PET-OMAD-S (machine-learned potential) gives In₆Se₇ (space group P2₁/m) (under uniaxial strain of +1% in the [100] direction) a V/N of 25.4 A^3/atom. In the lab, unstrained In6Se7 (P21) shows a volume of 25.55 Å³/atom (diffraction). HSE06@PBE gives a 2D sheet of hafnium disulfide a calculated electronic band gap of 2.12 eV. PBEsol predicts that stishovite (silica) (remark: without LO-TO splitting) has a highest Γ-point phonon frequency of 926 1/cm. Experimentally, it has a highest zone-centre phonon of 967 cm⁻¹ (rutile (stishovite), Raman scattering). MACE-MPA-0 (machine-learned potential) predicts that Zn3HgTe4 (space group R3m) has a formation enthalpy of -0.40 eV atom⁻¹. r2SCAN+D3(BJ) gives HgCl (space group I4/mmm) a V/N of 27.2 A^3/atom. Measurements on it find a volume of 27.35 Å³/atom (diffraction). PBEsol predicts that spinel magnesium orthosilicate has a crystallographic density D_x of 3.519 g/cm3, an average nearest-neighbour interatomic distance of 1.791 Å, a lattice constant a of 8.099 Å and a Mg-site bond length averaged over the 6 nearest neighbours of 2.068 Å. In the lab, it shows a density of 3.56 g/cm³ (ringwoodite, calculated (X-ray) density, Mg end-member) and a = 8.065 Å (γ, spinel type (ringwoodite), single crystal). PBEsol gives Nb₃ZrO₈ (space group I4̄2m) a V/N of 10.6 A^3/atom. vdW-DF-cx gives TiSiCSn (space group R3m) a magnetization M of 0.04 μB per atom. PBE gives alpha-diniobium carbide (space group Pnma) (under uniaxial strain of -1.6% in the [010] direction) a density of electronic states g(E) within roughly 0.4 eV on either side of the Fermi level of 0.410 states/eV per atom. MACE-MPA-0+D3(BJ) (machine-learned potential) predicts that CsLaAu₄O₈ (space group I4̄) has a V/N of 15.2 A^3/atom. PBE predicts that RuCo₄Si₁₀ (space group I4/mmm) (biaxial ε_∥ = -1%, (001) plane) has a V/N of 13.2 A^3/atom. r2SCAN gives NbMo (space group R3̄m) a formation enthalpy of 0.27 eV atom⁻¹. PBE predicts that ZrSi3C2Ge2 (space group Cmm2) (at 5 GPa) has a density of electronic states g(E) within roughly 0.2 eV on either side of the Fermi level of 0.271 states/eV per atom. SevenNet-0 (machine-learned potential) predicts that Sn6GeSi3 (space group Cm) has an isotropic shear modulus μ (Hill approximation) of 15.19 GPa, a Young's modulus E in the Hill approximation of 41.42 GPa, a Poisson's ratio (Voigt–Reuss–Hill average) of 0.363, an empirically predicted hardness H_V of 2.294 GPa, a polycrystalline longitudinal elastic wave velocity v_l of 3.804 km s⁻¹ and a polycrystalline transverse sound velocity of 1.765 km s⁻¹. PBE+D3(BJ) gives In₄TeSeS₂ (space group P3m1) an isotropic shear modulus μ (Hill approximation) of 13.92 GPa, a Young's modulus E in the Hill approximation of 35.67 GPa, a c11 of 61.86 GPa, a c12 of 20.54 GPa and a c13 of 13.14 GPa. PBE gives A15 Mo₃Pt (space group Pm3̄n) a formation enthalpy of -0.11 eV atom⁻¹. r2SCAN predicts that ordered Ge₁.₅Si₁.₅N₄ (space group P31c) (ε_biax = +3% in the (0001) plane, all other strains zero) has a calculated electronic band gap of 3.34 eV. PET-MAD-S 1.6 (machine-learned potential) predicts that In₂BAsSb₂ (space group Pm) has a B_0 of 57 GPa. PBE0@PBE predicts that In₂GaAlO₆ (space group Cm) has a calculated smallest direct gap of 3.897 eV. LAK gives LiNiO2 (space group P4/mmm) a V/N of 7.9 A^3/atom. LDA gives PbSn₂O₃ (space group P4/nmm) (remark: doubtful: it includes the strain energy of another functional's geometry) a formation enthalpy of -1.44 eV atom⁻¹. rev-vdW-DF2 predicts that Zr2Si3C3Sn2 (space group R3m) has a crystallographic density D_x of 5.475 g/cm3, an average nearest-neighbour interatomic distance of 2.193 Å, a lattice constant a of 3.197 Å, a lattice parameter c of 55.54 Å and an average first-shell bond length around the Zr site of 2.865 Å. MACE-MPA-0 (machine-learned potential) gives indium monoselenide (space group I4/mcm) (uniaxial ε_[001] = -3%, ε_⊥ = 0) an energy difference ΔE with respect to the unstrained lattice of 5.847 meV atom⁻¹ and a uniaxial stress σ (positive in tension) of -2.148 GPa. LAK gives W₃Pt (space group Pm3̄m) a density of electronic states g(E) within roughly 0.2 eV on either side of the Fermi level of 0.647 states/eV per atom and an average band velocity magnitude at E_F of 6.599 10⁵ m/s. PET-OMat-S (machine-learned potential) gives PtAg₃CuAl₃ (space group P4mm) (remark: without LO-TO splitting) a highest Γ-point phonon frequency of 269 1/cm. PBEsol predicts that SnGe (space group Pmma) (+1.6% uniaxial strain along [100], other dimensions held) (remark: doubtful) has a density of electronic states g(E) within roughly 0.2 eV on either side of the Fermi level of 0.110 states/eV per atom. SCAN predicts that AuInSe₂ (space group I4/mcm) (remark: doubtful) has a density of electronic states g(E) within roughly 0.2 eV on either side of the Fermi level of 0.147 states/eV per atom. r2SCAN gives tungsten trisulfide (space group P4/nmm) (remark: doubtful: it includes the strain energy of another functional's geometry) a formation enthalpy of -0.11 eV atom⁻¹. PET-OMat-S (machine-learned potential) gives InAl₂Sb₂As (space group Imm2) a B_0 of 49 GPa. r2SCAN gives Sr₃HfTi₂O₉ (space group P4/mmm) (biaxial ε_∥ = +1%, (100) plane) an electron band mass of 0.68 mₑ. PBE predicts that Pb₃Mg₃S₂Se₄ (space group P4mm) has a formation enthalpy of -0.83 eV atom⁻¹. PBE predicts that ZnBi₂O₆ (space group Pmn2₁) (under uniaxial strain of +2.4% in the [010] direction) has a distance from Bi to its farthest first-shell neighbor of 2.230 Å and an average transverse strain of -0.487 %.